Compound; Space group; Case; observed; Theory; Remark; Result
Ba2CuHgS4; P4/mmm, No. 123; neutral mercury on the sulfur site (Hg_S) (5-fold site), 32-atom cell; -; PBE; doubtful; density of states within about 0.4 eV of the Fermi energy 0.146 states/eV per atom
monoclinic wolframite scandium orthoniobate; -; (001) facet, 10.1 Å film; -; r2SCAN; -; valence band maximum below the vacuum level 7.02 eV
titanium disilicide; -; (001) film, about 9 Å thick; -; PBE; -; "cell length a 4.781 Å; cell parameter along the b axis 4.781 Å; ⟨dNN⟩ 2.514 Å; height difference Δz between the highest and lowest atoms 6.446 Å"
orthorhombic TiNiSi; -; (100) facet, 12.3 Å film; -; PBE; -; work function φ 4.69 eV
ordered Sc0.25Ga0.25Al0.5N; Pm, No. 6; oxygen substituting for nitrogen (O_N) (next to 1 Al, 2 Ga and 1 Sc), under +1.6% of biaxial strain in the (001) plane ({10-10} on the underlying hexagonal axes), 12.5% O; -; PBE; -; "cell length a 5.284 Å; cell parameter along the b axis 3.296 Å; c lattice constant 5.583 Å; average of the 4 shortest interatomic distances from the doping site 2.030 Å; relative change in mean atomic volume 0.330 %"
ScAlO3; C2/m; (001) surface, 12.8 Å film; -; LDA; -; valence band maximum below the vacuum level 6.43 eV
ordered Ba0.5Ca0.5MoO4; I-4, No. 82; -; -; PBEsol; -; "volumetric mass density 4.706 g/cc; ⟨dNN⟩ 1.909 Å; cell length a 5.415 Å; c lattice constant 11.97 Å; average distance from Mo to its 4 nearest neighbors 1.775 Å"
Pb3ZrSn2O9; Amm2, No. 38; -; -; r2SCAN; -; V/N 14.1 Å^3/atom
ordered Cs0.5Rb0.5O; Imm2, No. 44; (100) facet, 10.5 Å film; -; TPSS; doubtful: it includes the strain energy of another functional's geometry; surface energy σ 0.33 J m-2
alpha-molybdenum diboride; P6/mmm, No. 191; -; volume = 8.36 Å³/atom (diffraction); PBEsol; -; V/N 8.6 Å^3/atom
2H-tantalum disulphide; P6_3/mmc, No. 194; sheet, 2 layers; -; rVV10; -; density of states within about 0.2 eV of the Fermi energy 0.825 states/eV per atom
MoAlGe; P3212; Ga substituting for Ge, 1 in 9; -; PBEsol; -; "cell length a 4.807 Å; c lattice constant 6.660 Å; average of the 10 shortest interatomic distances from the doping site 2.712 Å; relative change in mean atomic volume 0.151 %"
rutile-type palladium difluoride; P4_2/mnm, No. 136; (100) facet, 7.2 Å film; -; vdW-DF-cx; -; work function φ 6.62 eV
Li2Ag5; C2/m, No. 12; -; -; PBE; -; formation enthalpy -0.11 eV/atom
rhombohedral barium metatitanate; -; -; a = 5.654, c = 6.954 Å (diffraction); PBEsol; -; "cell length a 5.658 Å; c lattice constant 6.955 Å"
TaMoSe4; C2/m, No. 12; sheet, 1 layer; -; r2SCAN+rVV10; -; calculated band-gap energy 0.00 eV